DFT results

GW (G₀W₀@PBE) run on HfO2 (Pca21) finished: calculated smallest direct gap = 6.300 eV [experiment: HfO2 (phase not stated): smallest direct gap 5.9 eV]
optB88-vdW run on ZrSnGe4Si2O16 (No. 8) finished: calculated smallest direct gap = 1.949 eV
rev-vdW-DF2 run on WMoSe2Te2 (No. 156), +1% biaxial strain in the (0001) plane finished: calculated smallest direct gap = 1.034 eV
PBE0 run on ZnV2O6 (No. 5), +2.25% biaxial strain in the (001) plane finished: calculated smallest direct gap = 4.922 eV [experiment: unstrained ZnV2O6 (C2/m): smallest direct gap 2.6 eV (powder, diffuse reflectance)]